Simulation summary

We ran LDA on HgCu2SiS4 (space group I-42m, no. 121) and found that its theoretical smallest direct gap is 0.407 eV.

We ran HSE03 on RuGa2 (space group Fddd) (at 6 GPa) and found that its theoretical smallest direct gap is 1.430 eV.

When sulfur (space group Cmcm, no. 63) is calculated with BLYP+D3(BJ) (remark: doubtful: it relaxed to a cell whose proportions differ from the given one's by over 8%), the theoretical smallest direct gap is 0.850 eV.

When AlIn2ScN4 (space group R-3m, no. 166) is calculated with LDA, the theoretical smallest direct gap is 1.983 eV.

We ran HSE06 on Cu2AgPS4 (space group Pmn21, no. 31) and found that its theoretical smallest direct gap is 2.604 eV.

When CsRbLi2Zn2O4 (space group C222) (+2% uniaxial strain along [001], other dimensions held) is calculated with DSH, the theoretical smallest direct gap is 5.724 eV.

When ordered Cd0.2Zn0.8Te (space group P3m1, no. 156) (biaxially strained by +1% in the (0001) plane) is calculated with HSE06, the theoretical smallest direct gap is 1.853 eV.

We ran evGW0@r2SCAN on AlSc2Y2N5 (space group R3m, no. 160) and found that its theoretical smallest direct gap is 1.821 eV.

When Cs2K2SSe (space group P4mm, no. 99) is calculated with HSE06, the theoretical smallest direct gap is 2.646 eV and the median energy of the optical transitions is 6.407 eV.

When In2ScYN4 (space group C2/m, no. 12) (biaxially strained by +2.4% in the (001) plane) is calculated with HSE06, the theoretical smallest direct gap is 2.916 eV.

When Ge6S2Se3Te (space group P2/m, no. 10) is calculated with HSE06, the theoretical smallest direct gap is 0.158 eV.

When ordered Al0.5Ga0.5N (space group R3m, no. 160) (biaxially strained by +1.6% in the (0001) plane) is calculated with M06-HF, the theoretical smallest direct gap is 10.32 eV.

We ran HSE06 on CuPt-ordered GaAlAs2 (space group R3m) and found that its theoretical smallest direct gap is 1.747 eV.

When AcSBr (space group P4/nmm) (-1.2% uniaxial strain along [001]) is calculated with HSE06, the theoretical smallest direct gap is 4.485 eV, the energy relative to the unstrained cell is 1.125 meV/atom and the uniaxial stress, positive in tension is -0.925 GPa.

When Hf2ZrSSe5 (space group P3m1, no. 156) (under 0.5 GPa) is calculated with DSH, the theoretical smallest direct gap is 1.821 eV.

We ran HSEsol on InBa2O3F (space group P4/nmm, no. 129) and found that its theoretical smallest direct gap is 4.622 eV.

When LaBa2SbO6 (space group R-3, no. 148) is calculated with HSE06, the theoretical smallest direct gap is 5.799 eV.

We ran HSE06 on MgCdZn3O5 (space group Imm2) and found that its theoretical smallest direct gap is 2.227 eV.

We ran LAK on ordered AlP0.75Sb0.25 (space group Amm2, no. 38) (-3.6% [100] uniaxial strain) and found that its theoretical smallest direct gap is 0.699 eV.

We ran HSE06+D3(BJ) on 1T-hafnium disulfide and found that its theoretical smallest direct gap is 2.646 eV.

We ran DD-r2SCANH on CdI2-type silicon disulfide and found that its theoretical smallest direct gap is 3.167 eV.

We ran HSE06 on ZnPbSe2 (space group Pmn21, no. 31) and found that its theoretical smallest direct gap is 2.268 eV and its hole mass (harmonic mean over directions) is 0.669 m_e.

When Sn3HfSSe7 (space group P3m1, no. 156) (+2.4% biaxial (0001) strain at constant perpendicular cell length) is calculated with B3LYP, the theoretical smallest direct gap is 1.893 eV.

Measurements on unstrained W0.5Mo0.5S2 (alloy, P63/mmc) find a smallest direct gap of 1.85 eV (photoluminescence). When ordered W0.5Mo0.5S2 (space group P-6m2, no. 187) (-2% [11-20] uniaxial strain) is calculated with GFN1-xTB (tight binding) (remark: doubtful: it relaxed to a cell whose proportions differ from the given one's by over 8%), the theoretical smallest direct gap is 1.213 eV.

When lead titanate (space group P21/m, no. 11) is calculated with HSE06, the theoretical smallest direct gap is 4.079 eV.

When Al2ScYO6 (space group R-3, no. 148) is calculated with LDA, the theoretical smallest direct gap is 4.861 eV.

Experimentally, MgZnO2 (alloy, P63mc) has a band gap of 4.5 eV (film). We ran B1WC on MgZnO2 (space group Pmmn) (+1.5% biaxial strain in the (100) plane, other dimensions held) and found that its theoretical smallest direct gap is 4.197 eV.

When In2Al2P3As (space group P-4m2) (-1.5% uniaxial strain along [110]) is calculated with DD-r2SCANH, the theoretical smallest direct gap is 2.101 eV.

As measured, SrAl2O4 (P21) has an optical gap of 6.5 eV (onset of fundamental absorption in VUV spectra). When strontium aluminate (space group P21, no. 4) is calculated with HSE06, the theoretical smallest direct gap is 6.024 eV.

When B4P3N (space group Imm2, no. 44) (biaxially strained by +1% in the (010) plane) is calculated with rVV10, the theoretical smallest direct gap is 0.721 eV.

Measurements on Cd0.5Zn0.5S0.5Se0.5 (wurtzite, P63mc) find a band gap of 2.45 eV (film, 300 K, optical transmission). When CdZnSSe (space group Cm, no. 8) (under 1.5 GPa) is calculated with evGW@r2SCAN, the theoretical smallest direct gap is 2.656 eV.

We ran GLLB-SC on half-Heusler PtTiGe (space group F-43m, no. 216) (+1.6% biaxial (001) strain at constant perpendicular cell length) and found that its theoretical smallest direct gap is 2.164 eV.